Calculated properties

| Crystal | Symmetry | System | Functional | Remark | Highest phonon wavenumber at q = 0 (without LO–TO splitting) [cm⁻¹] | measured |
|---|---|---|---|---|---|---|
| cubic Au₄In₇Sn | #215 | - | MACE-MPA-0 (machine-learned potential) | without LO-TO splitting | 131 | - |
| CdI2-type platinum(IV) selenide | - | - | rev-vdW-DF2 | without LO-TO splitting | 221 | - |
| GeS (germanium(II) sulfide) | - | two-dimensional crystal | rSCAN | doubtful: it relaxed to a cell whose proportions differ from the given one's by over 8%; without LO-TO splitting | 362 | - |
| L10 iron platinum | #123 | (001) plane strained biaxially by +0.8% | SevenNet-0 (machine-learned potential) | without LO-TO splitting | 142 | - |
| trigonal WTeReSe₉ | #156 | - | PET-OMAD-S (machine-learned potential) | without LO-TO splitting | 292 | - |
| tetragonal ordered Sc₀.₅Ga₀.₅N | #123 | - | DFT-PBEsol | without LO-TO splitting | 553 | - |
| tetragonal SrAgNiAs₂ | #119 | (001) plane strained biaxially by -1% | DFT-PBEsol | without LO-TO splitting | 220 | - |
| rhombohedral NaAsSSe | #160 | - | PET-OMAD-S+D3(BJ) (machine-learned potential) | without LO-TO splitting | 275 | - |
| rhombohedral AgLiTa₂O₆ | #146 | - | SevenNet-l3i5 (machine-learned potential) | without LO-TO splitting | 885 | - |
| tetragonal CoAl₃ | #123 | - | PET-OMat-S (machine-learned potential) | without LO-TO splitting | 414 | - |
| antifluorite dilithium selenide | #225 | - | rSCAN | without LO-TO splitting | 348 | - |
| marcasite-type OsAs₂ | - | (010) plane strained biaxially by +1% | MACE-MPA-0 (machine-learned potential) | without LO-TO splitting | 292 | - |
| InGaS2 | I222 | - | SevenNet-l3i5 (machine-learned potential) | without LO-TO splitting | 338 | - |
| hexagonal LiC₆ | #191 | - | DFT-PBEsol | without LO-TO splitting | 1429 | highest zone-centre phonon 1595 cm⁻¹ (Raman) |
| trigonal ordered ZnS₀.₅Te₀.₅ | #156 | (11-20) biaxial strain, ε_∥ = -2.25%, ε_⊥ = 0 | DFT-PBEsol | without LO-TO splitting | 320 | - |
| PbCl₂ (lead dichloride) | - | two-dimensional crystal | DFT-PBE | without LO-TO splitting | 177 | - |
| orthorhombic YSc₂N₃ | #63 | under uniaxial strain of -2.25% in the [010] direction, other dimensions fixed | PET-OMat-S (machine-learned potential) | without LO-TO splitting | 617 | - |
| Ca2CrNiO6 | P4/mmm | - | PET-OMat-S (machine-learned potential) | without LO-TO splitting | 699 | - |
| orthorhombic HgSTe₄ | #59 | - | MACE-MPA-0 (machine-learned potential) | without LO-TO splitting | 205 | - |
| SnGeHfSiO8 | Imm2 | - | DFT-PBEsol | without LO-TO splitting | 831 | - |
| tetragonal RuCuNi | #107 | - | PET-OMat-S (machine-learned potential) | without LO-TO splitting | 254 | - |
| cubic NaBaTiBiO₆ | #216 | - | DFT-PBE | without LO-TO splitting | 722 | - |
| t-tellurium | - | (0001) biaxial strain, ε_∥ = -2.4%, ε_⊥ = 0 | PBE+D3 | without LO-TO splitting | 128 | unstrained Te (trigonal, P3121): highest zone-centre phonon 140 cm⁻¹ (300 K, Raman scattering) |
| trigonal In₂Al₅BN₈ | #156 | - | PET-MAD-S 1.6 (machine-learned potential) | without LO-TO splitting | 1156 | - |
| InSe (indium(II) selenide) | - | two-dimensional crystal, both in-plane lattice constants changed by +1% | CHGNet 0.3.0 (machine-learned potential) | without LO-TO splitting | 158 | - |
| monoclinic HfRuN | #6 | - | PET-OMat-S (machine-learned potential) | without LO-TO splitting | 567 | - |
| orthorhombic ordered Ta₀.₂₅Nb₀.₇₅O₂ | #65 | - | SevenNet-0 (machine-learned potential) | without LO-TO splitting | 601 | - |
| vacancy-ordered double perovskite K2PtBr6 | Fm-3m | -1.5% biaxial strain in the (001) plane | DFT (LDA) | without LO-TO splitting | 251 | unstrained K2PtBr6 (cubic, Fm-3m): highest zone-centre phonon 251 cm⁻¹ (powder, infrared and INS) |
| rhombohedral PbGe₃ | #160 | - | PET-OMAD-S (machine-learned potential) | without LO-TO splitting | 246 | - |
| trigonal Zn₃STe₂ | #156 | - | DFT-PBE | without LO-TO splitting | 289 | - |
| NbTa2Al6 | C222 | - | MACE-MPA-0 (machine-learned potential) | without LO-TO splitting | 337 | - |
| TlAg2PS4 | I-42m | - | PET-OMat-S (machine-learned potential) | without LO-TO splitting | 487 | - |